| crystal | symmetry | case | functional | calculated energy gap [eV] | experiment |
|---|---|---|---|---|---|
| 1T-hafnium disulfide | - | atomically thin sheet, 2 ML | optB88-vdW | 1.22 | bulk HfS2 (CdI2-type layered hexagonal, P-3m1): band gap 2.01 eV (single crystal, 300 K, optical absorption) |
| germanium diselenide | Ibam | - | HSE06@PBE | 1.37 | GeSe2 (amorphous): optical gap 2.24 eV (298 K, approximate) |
| rock-salt PbTe | Fm-3m | (001) surface, 9.7 Å film | HSE06 | 1.19 | bulk PbTe (cubic, Fm-3m): band gap 0.31 eV (298 K) |
| tin monoxide | Pmn21 | atomically thin sheet, layer count 1 | HSE06 | 3.39 | SnO (P4/nmm): optical gap 4.2 eV (nanostructure, 1 layer, electron energy-loss onset) |
| (100)-oriented LiBiSeTe surface | Pmn21 | 4.5 Å slab | SCAN | 1.38 | - |
| (001)-oriented indium arsenide surface | Pa-3 | 11.1 Å slab | HSE06 | 0.87 | bulk InAs (phase not stated): band gap 0.36 eV (typical value) |
| InAlGa2P4 | Cm | - | HSE06@PBE | 1.96 | - |
| (10-10)-oriented ordered ZnS0.5Se0.5 surface | P63mc | 6.7 Å slab | PBE0@PBE | 3.61 | - |